{"formula": "Ti₃Ir₂O₁₀", "sg": "Cmmm", "xc": "r²SCAN", "remark": "the magnetic order is undecided", "largest atom-resolved magnetic moment [μB]": 0.37, "magnetization [T]": 0.01, "absolute DOS spin polarization at E_F [%]": 2, "E(lowest non-FM order) − E(FM) [meV per magnetic atom]": -1}
{"formula": "W₁₀Sb₃Se₁₇", "sg": "Pm", "xc": "r²SCAN+rVV10", "remark": "the magnetic order is undecided", "largest atom-resolved magnetic moment [μB]": 0.17, "magnetization [T]": 0.01, "absolute DOS spin polarization at E_F [%]": 27, "E(lowest non-FM order) − E(FM) [meV per magnetic atom]": 0.0}
{"formula": "EuSiN₂", "sg": "P2₁/c", "xc": "r²SCAN", "largest atom-resolved magnetic moment [μB]": 6.74, "magnetization [T]": 1.51, "E(lowest non-FM order) − E(FM) [meV per magnetic atom]": 9}
{"formula": "Ni₈SiSe₁₅", "sg": "Cm", "xc": "r²SCAN", "largest atom-resolved magnetic moment [μB]": 1.20, "magnetization [T]": 0.00}
{"formula": "Fe6Co4AuGa", "sg": "P4/mmm", "xc": "r²SCAN", "largest atom-resolved magnetic moment [μB]": 3.15, "magnetization [T]": 0.00, "absolute DOS spin polarization at E_F [%]": 0.00, "E(lowest non-FM order) − E(FM) [meV per magnetic atom]": -4}
{"formula": "Ni₉Pt₂₈", "sg": "R-3", "xc": "r²SCAN", "remark": "the magnetic order is undecided", "largest atom-resolved magnetic moment [μB]": 0.94, "magnetization [T]": 0.27, "absolute DOS spin polarization at E_F [%]": 21, "E(lowest non-FM order) − E(FM) [meV per magnetic atom]": 1}
{"formula": "Nb₂Ge", "sg": "P-62m", "xc": "r²SCAN", "remark": "the magnetic order is undecided", "largest atom-resolved magnetic moment [μB]": 0.06, "magnetization [T]": 0.02, "absolute DOS spin polarization at E_F [%]": 3, "E(lowest non-FM order) − E(FM) [meV per magnetic atom]": 0.0}
{"formula": "YRu₄Ge₂", "sg": "P4₂/mnm", "xc": "r²SCAN", "remark": "the magnetic order is undecided", "largest atom-resolved magnetic moment [μB]": 0.08, "magnetization [T]": 0.03, "absolute DOS spin polarization at E_F [%]": 11, "E(lowest non-FM order) − E(FM) [meV per magnetic atom]": 0.0}
{"formula": "WCoIr₂", "sg": "Cmcm", "xc": "r²SCAN", "largest atom-resolved magnetic moment [μB]": 1.57, "magnetization [T]": 0.00, "absolute DOS spin polarization at E_F [%]": 0.00, "E(lowest non-FM order) − E(FM) [meV per magnetic atom]": -48}
{"formula": "MgIn₁₄TcO₂₄", "sg": "P1", "xc": "r²SCAN", "remark": "the magnetic order is undecided", "largest atom-resolved magnetic moment [μB]": 1.76, "magnetization [T]": 0.07, "E(lowest non-FM order) − E(FM) [meV per magnetic atom]": 0.0}
{"formula": "1T-FeTe₂", "xc": "r²SCAN+rVV10", "largest atom-resolved magnetic moment [μB]": 2.72, "magnetization [T]": 0.00, "absolute DOS spin polarization at E_F [%]": 0.00, "E(lowest non-FM order) − E(FM) [meV per magnetic atom]": -85}
{"formula": "Cr₂Ti₆N₈Te", "sg": "Cmmm", "xc": "r²SCAN", "largest atom-resolved magnetic moment [μB]": 2.84, "magnetization [T]": 0.00, "absolute DOS spin polarization at E_F [%]": 0.00, "E(lowest non-FM order) − E(FM) [meV per magnetic atom]": -21}
{"formula": "Fe7Cu4Si3", "sg": "Cmmm", "xc": "r²SCAN", "largest atom-resolved magnetic moment [μB]": 2.81, "magnetization [T]": 1.20, "absolute DOS spin polarization at E_F [%]": 0.00, "E(lowest non-FM order) − E(FM) [meV per magnetic atom]": 8}
{"formula": "ScGeV₂N₂", "sg": "P6₃/mmc", "xc": "r²SCAN", "largest atom-resolved magnetic moment [μB]": 1.29, "magnetization [T]": 0.00, "absolute DOS spin polarization at E_F [%]": 0.00, "E(lowest non-FM order) − E(FM) [meV per magnetic atom]": -64}
{"formula": "LaBi8Fe7(BO3)16", "sg": "R-3", "xc": "r²SCAN+U", "largest atom-resolved magnetic moment [μB]": 4.08, "magnetization [T]": 0.07, "E(lowest non-FM order) − E(FM) [meV per magnetic atom]": -7}
{"formula": "Nd2Ir2O7", "sg": "Fd-3m", "xc": "r²SCAN", "remark": "4f moments left out", "largest atom-resolved magnetic moment [μB]": 0.46, "magnetization [T]": 0.00, "absolute DOS spin polarization at E_F [%]": 0.00, "E(lowest non-FM order) − E(FM) [meV per magnetic atom]": -12, "expt.": "ordered moment = 2.4 μB (pyrochlore, powder, for Nd, neutron scattering)"}